First-principles data

Fe3Co3Cd2C2 (P4mm) / PET-OMat-S (machine-learned potential) / G_Hill 79.91 GPa / Hill Young's modulus EH 208.0 GPa / elastic stiffness constant C11 308.1 GPa / elastic stiffness constant C12 112.6 GPa / elastic stiffness constant C13 107.1 GPa / elastic stiffness constant C33 304.9 GPa
NaH2PO3Te (Cm) / DFT (PBEsol) / G_Hill 11.97 GPa / Hill Young's modulus EH 30.28 GPa / polycrystalline Poisson's ratio ν (Hill average) 0.265 / polycrystalline longitudinal sound velocity 3.423 km/s / speed of sound (shear waves, polycrystal) 1.934 km/s
ZrW2TaSi4 (Pm) / SevenNet-l3i5 (machine-learned potential) / G_Hill 62.28 GPa / Hill Young's modulus EH 169.8 GPa
CdIn2GeO6 (P-6m2) / MACE-MPA-0 (machine-learned potential) / G_Hill 27.46 GPa / Hill Young's modulus EH 74.04 GPa / elastic stiffness constant C11 188.0 GPa / elastic stiffness constant C12 152.1 GPa / elastic stiffness constant C13 44.70 GPa / elastic stiffness constant C33 62.08 GPa
Hg3Zn2S3Se2 (R3m) / SevenNet-l3i5 (machine-learned potential) / G_Hill 16.04 GPa / Hill Young's modulus EH 43.63 GPa / elastic stiffness constant C11 75.47 GPa / elastic stiffness constant C12 40.45 GPa / elastic stiffness constant C13 36.62 GPa / elastic stiffness constant C33 88.96 GPa
Lu4TiO4Se4 (C2/m) / MACE-MPA-0 (machine-learned potential) / G_Hill 44.51 GPa / Hill Young's modulus EH 112.7 GPa
FeCo2Te4 (C2/m) / PET-OMat-S (machine-learned potential) / G_Hill 43.95 GPa / Hill Young's modulus EH 101.1 GPa / polycrystalline Poisson's ratio ν (Hill average) 0.150 / polycrystalline longitudinal sound velocity 3.606 km/s / speed of sound (shear waves, polycrystal) 2.313 km/s / ΘD (elastic) 279.8 K
W7Re (C2/m) / SevenNet-0 (machine-learned potential) / G_Hill 35.33 GPa / Hill Young's modulus EH 102.1 GPa / polycrystalline Poisson's ratio ν (Hill average) 0.445 / polycrystalline longitudinal sound velocity 4.323 km/s / speed of sound (shear waves, polycrystal) 1.363 km/s / ΘD (elastic) 183.1 K
RuNi3Si4 (Pm) / PET-OMat-S (machine-learned potential) / G_Hill 89.53 GPa / Hill Young's modulus EH 230.2 GPa / polycrystalline Poisson's ratio ν (Hill average) 0.285 / polycrystalline longitudinal sound velocity 6.801 km/s / speed of sound (shear waves, polycrystal) 3.727 km/s / ΘD (elastic) 532.5 K
TaNbP2 (P4/mmm) / PET-OMAD-S (machine-learned potential) / G_Hill 56.05 GPa / Hill Young's modulus EH 153.0 GPa / elastic stiffness constant C11 259.9 GPa / elastic stiffness constant C12 207.6 GPa / elastic stiffness constant C13 95.24 GPa / elastic stiffness constant C33 380.8 GPa
Cs2RbTaO8 (I-42m) / DFT (LDA) / G_Hill 12.95 GPa / Hill Young's modulus EH 35.06 GPa / elastic stiffness constant C11 83.80 GPa / elastic stiffness constant C12 27.84 GPa / elastic stiffness constant C13 21.11 GPa
CSi13 (R3) / PET-OMAD-S (machine-learned potential) / G_Hill 59.85 GPa / Hill Young's modulus EH 149.3 GPa / elastic stiffness constant C11 185.8 GPa / elastic stiffness constant C12 57.84 GPa / elastic stiffness constant C13 49.97 GPa / elastic stiffness constant C33 198.4 GPa
Ge2SSeTe2 (C2/m) / SevenNet-0 (machine-learned potential) (remark: doubtful: it relaxed to a cell whose proportions differ from the given one's by over 8%) / G_Hill 12.00 GPa / Hill Young's modulus EH 31.76 GPa / polycrystalline Poisson's ratio ν (Hill average) 0.323 / polycrystalline longitudinal sound velocity 2.949 km/s / speed of sound (shear waves, polycrystal) 1.508 km/s / ΘD (elastic) 168.0 K
PbSnSTe (Cm) / MACE-MPA-0 (machine-learned potential) / G_Hill 13.44 GPa / Hill Young's modulus EH 35.18 GPa / highest phonon frequency at q = 0 for the cell used in the calculation 166.7 cm⁻¹ / relative energy E_rel (reference: R3m ordering) 1.351 meV atom⁻¹
Al4TeSeS2 (P3m1) / DFT (LDA) / G_Hill 19.91 GPa / Hill Young's modulus EH 49.64 GPa / elastic stiffness constant C11 101.4 GPa / elastic stiffness constant C12 26.76 GPa / elastic stiffness constant C13 11.47 GPa
W2MoSe9 (Cmmm) / PET-OMAD-S (machine-learned potential) / G_Hill 24.44 GPa / Hill Young's modulus EH 64.69 GPa
CdPbSTe (R3m) / PET-OMat-S (machine-learned potential) / G_Hill 3.35 GPa / Hill Young's modulus EH 9.74 GPa / elastic stiffness constant C11 43.68 GPa / elastic stiffness constant C12 35.99 GPa / elastic stiffness constant C13 29.66 GPa / elastic stiffness constant C33 36.44 GPa
Ga5AlN6 (Cm) / GFN1-xTB (tight binding) / G_Hill 52.12 GPa / Hill Young's modulus EH 132.7 GPa / polycrystalline Poisson's ratio ν (Hill average) 0.273 / calculated Vickers hardness (empirical relation) 7.870 GPa / polycrystalline longitudinal sound velocity 5.809 km/s / speed of sound (shear waves, polycrystal) 3.245 km/s
cubic monostrontium ruthenate / MACE-MPA-0 (machine-learned potential) / G_Hill 58.30 GPa / Hill Young's modulus EH 157.0 GPa / elastic stiffness constant C11 238.6 GPa / elastic stiffness constant C12 136.5 GPa / elastic stiffness constant C44 63.68 GPa / polycrystalline Poisson's ratio ν (Hill average) 0.346; vs measured: SrRuO3 (Pnma): shear modulus = 60.1 GPa (sound velocities), Young's modulus = 161 GPa (sound velocities), Poisson's ratio = 0.343 (polycrystal, 97% dense, ultrasonic pulse-echo)
Ge2ZrSnO6 (P4/mmm) / SevenNet-l3i5 (machine-learned potential) / G_Hill 55.11 GPa / Hill Young's modulus EH 148.9 GPa / elastic stiffness constant C11 247.4 GPa / elastic stiffness constant C12 169.4 GPa / elastic stiffness constant C13 94.78 GPa / elastic stiffness constant C33 285.7 GPa
Ni4Al2BiSb (Pm) / PET-OMat-S (machine-learned potential) / G_Hill 39.99 GPa / Hill Young's modulus EH 107.5 GPa
B2 TiRu (Pm-3m) / PET-OMat-S (machine-learned potential) / G_Hill 108.5 GPa / Hill Young's modulus EH 276.9 GPa / elastic stiffness constant C11 400.7 GPa / elastic stiffness constant C12 109.2 GPa / elastic stiffness constant C44 88.89 GPa / polycrystalline Poisson's ratio ν (Hill average) 0.276
ScGaN2 (P3m1) / MACE-MPA-0 (machine-learned potential) / G_Hill 42.81 GPa / Hill Young's modulus EH 113.1 GPa / elastic stiffness constant C11 170.4 GPa / elastic stiffness constant C12 71.97 GPa / elastic stiffness constant C13 72.98 GPa / elastic stiffness constant C33 170.3 GPa
AlScGa6N8 (C2/m) / PET-OMat-S (machine-learned potential) / G_Hill 131.9 GPa / Hill Young's modulus EH 325.7 GPa / polycrystalline Poisson's ratio ν (Hill average) 0.235 / polycrystalline longitudinal sound velocity 7.752 km/s / speed of sound (shear waves, polycrystal) 4.562 km/s / ΘD (elastic) 701.8 K
SrEu3O4 (Pm-3m) / MACE-MPA-0 (machine-learned potential) / G_Hill 59.64 GPa / Hill Young's modulus EH 146.0 GPa / elastic stiffness constant C11 170.2 GPa / elastic stiffness constant C12 46.92 GPa / elastic stiffness constant C44 58.36 GPa / polycrystalline Poisson's ratio ν (Hill average) 0.224
CaCu2PbSe4 (I-4) / MACE-MPA-0 (machine-learned potential) / G_Hill 4.52 GPa / Hill Young's modulus EH 13.07 GPa / elastic stiffness constant C11 47.77 GPa / elastic stiffness constant C12 39.68 GPa / elastic stiffness constant C13 39.35 GPa / elastic stiffness constant C33 43.54 GPa
Mg2CdZnSe4 (Pm) / PET-MAD-S 1.6 (machine-learned potential) / G_Hill 18.80 GPa / Hill Young's modulus EH 50.18 GPa
FeCoNi6 (P4/mmm) / MEAM (force field) / G_Hill 91.54 GPa / Hill Young's modulus EH 236.6 GPa / elastic stiffness constant C11 271.5 GPa / elastic stiffness constant C12 150.5 GPa / elastic stiffness constant C13 147.3 GPa / elastic stiffness constant C33 276.4 GPa
In2GaAlAs4 (P-42m) / AM05 / G_Hill 33.39 GPa / Hill Young's modulus EH 84.64 GPa / elastic stiffness constant C11 91.17 GPa / elastic stiffness constant C12 45.13 GPa / elastic stiffness constant C13 45.47 GPa
SnSi7 (P-4m2), constrained to the GeSi7 lattice / DFT (PBEsol) / G_Hill 51.08 GPa / Hill Young's modulus EH 132.2 GPa / elastic stiffness constant C11 178.7 GPa / elastic stiffness constant C12 61.56 GPa / elastic stiffness constant C13 81.52 GPa / elastic stiffness constant C33 155.4 GPa
MgAg4Sn (F-43m) / MACE-MPA-0 (machine-learned potential) / G_Hill 18.22 GPa / Hill Young's modulus EH 49.79 GPa / elastic stiffness constant C11 76.87 GPa / elastic stiffness constant C12 54.42 GPa / elastic stiffness constant C44 25.22 GPa
antiperovskite Ca3PbO (Pm-3m) / PBE+D3 / G_Hill 46.57 GPa / Hill Young's modulus EH 108.4 GPa / elastic stiffness constant C11 108.8 GPa / elastic stiffness constant C12 26.25 GPa / elastic stiffness constant C44 50.46 GPa